{"formula": "Ca2MgWO6", "sg": "I4/m", "xc": "HSE06", "atomic volume [Å³/atom]": 11.6, "measured": "Ca2MgWO6 (P21/c): volume = 11.60 Å³/atom (293 K, diffraction)"}
{"formula": "Te₈Se", "sg": "#5", "xc": "r2SCAN+rVV10", "net spin moment [Bohr magnetons per atom]": 0.00}
{"formula": "Sb₃O₂ClF₄", "sg": "#2", "xc": "r2SCAN+rVV10", "lattice energy [kJ mol⁻¹]": 337.0}
{"formula": "EuGa₂", "sg": "#191", "xc": "r2SCAN", "shear modulus G [GPa]": 42.2, "Young's modulus [GPa]": 100}
{"formula": "LiOsMoO₆", "sg": "#146", "xc": "r2SCAN", "atomic volume [Å³/atom]": 11.1}
{"formula": "YCuTeSe", "sg": "#156", "xc": "HSE06", "calculated minimum vertical gap between the valence and conduction bands [eV]": 2.50}
{"formula": "alpha-ThCl₄", "xc": "r2SCAN+rVV10", "density [g/cc]": 4.71, "formation energy ΔEcp relative to the most competing phases [meV/atom]": -365, "E_coh [eV per atom]": 4.91, "measured": "density = 4.64 g/cm³ (tetragonal); ThCl4 (I41/amd): cohesive energy = 4.75 eV per atom (heats of formation)"}
{"formula": "LiCo₂O₄", "sg": "#10", "xc": "r2SCAN+U+rVV10", "largest atom-resolved magnetic moment [Bohr magnetons]": 1.01, "net magnetization [T]": 0.00, "energy change from FM to the most stable non-FM ordering [meV per magnetic atom]": -19}
{"formula": "Li₄Fe₃F₁₂", "sg": "#1", "xc": "r2SCAN+U", "density [g/cc]": 3.37}
{"formula": "EuSe", "sg": "#221", "xc": "r2SCAN+rVV10", "atomic volume [Å³/atom]": 25.5, "measured": "EuSe (Fm-3m): volume = 29.66 Å³/atom (diffraction)"}
{"formula": "MoI₃", "sg": "#148", "xc": "r2SCAN+rVV10", "largest atom-resolved magnetic moment [Bohr magnetons]": 2.30, "net magnetization [T]": 0.00, "energy change from FM to the most stable non-FM ordering [meV per magnetic atom]": -9}
{"formula": "ScCo₂Ga", "sg": "#225", "xc": "r2SCAN", "net spin moment [Bohr magnetons per atom]": 0.00, "measured": "saturation moment per atom = 0.125 μB (at 4.2 or 5 K)"}
{"formula": "BaLaCuTe₃", "sg": "#63", "xc": "r2SCAN+rVV10", "atomic volume [Å³/atom]": 33.1, "measured": "BaLaCuTe3 (Pnma): volume = 32.60 Å³/atom (diffraction)"}
{"formula": "MnFeF₆", "sg": "#13", "case": "transition: Néel", "xc": "r2SCAN+U fit to orders", "MFA antiferromagnetic transition temperature T_N by energy-mapping analysis [K]": 326, "Curie–Weiss temperature ΘCW from exchange parameters fitted to magnetic orderings [K]": -213, "magnon bandwidth W from a fit to the energies of magnetic configurations [meV]": 43, "magnon velocity from energy mapping [km s⁻¹]": 10.6}
{"formula": "FeAlRh₂O₆", "sg": "#187", "xc": "PBE+U", "calculated band gap [eV]": 0.43}
{"formula": "Ba2LuTaO6", "sg": "Fm-3m", "xc": "G0W0@r2SCAN", "lowest direct Eg^QP (G0W0 from r2SCAN) [eV]": 5.56, "direct QP gap minus fundamental QP gap (G_0W_0 from r2SCAN) [eV]": 0.03}
{"formula": "NaLa(O2)2", "sg": "I-42d", "xc": "r2SCAN", "density [g/cc]": 4.14, "formation energy ΔEcp relative to the most competing phases [meV/atom]": 106, "E_coh [eV per atom]": 4.62}
{"formula": "CeAgPO", "sg": "#166", "xc": "HSE06", "calculated minimum vertical gap between the valence and conduction bands [eV]": 1.11}
{"formula": "BP", "sg": "P-6m2", "xc": "r2SCAN", "ΔEf [eV per atom]": -0.09, "measured": "BP (cubic, F-43m): formation enthalpy = -0.629 eV/atom (295 K, from violet phosphorus)"}
{"formula": "Lu₂MgSe₄", "sg": "#65", "xc": "HSE06", "calculated minimum vertical gap between the valence and conduction bands [eV]": 1.01}
{"formula": "Ag₃AuTe₂", "sg": "#4", "xc": "r2SCAN+rVV10", "ΔEf [eV per atom]": -0.05}
{"formula": "D022 TiAl₃", "sg": "#139", "xc": "r2SCAN", "density [g/cc]": 3.42, "formation energy ΔEcp relative to the most competing phases [meV/atom]": 10, "E_coh [eV per atom]": 4.30, "N(EF) [per eV per atom]": 0.39, "measured": "density = 3.3 g/cm³"}
{"formula": "marcasite FeS₂", "sg": "#58", "xc": "r2SCAN", "density [g/cc]": 4.93, "formation energy ΔEcp relative to the most competing phases [meV/atom]": -94, "E_coh [eV per atom]": 4.04, "measured": "density = 4.9 g/cm³ (marcasite, specific gravity), cohesive energy = 3.92 eV per atom (marcasite)"}
{"formula": "AcSCl", "sg": "#166", "xc": "r2SCAN", "ΔEf [eV per atom]": -2.71}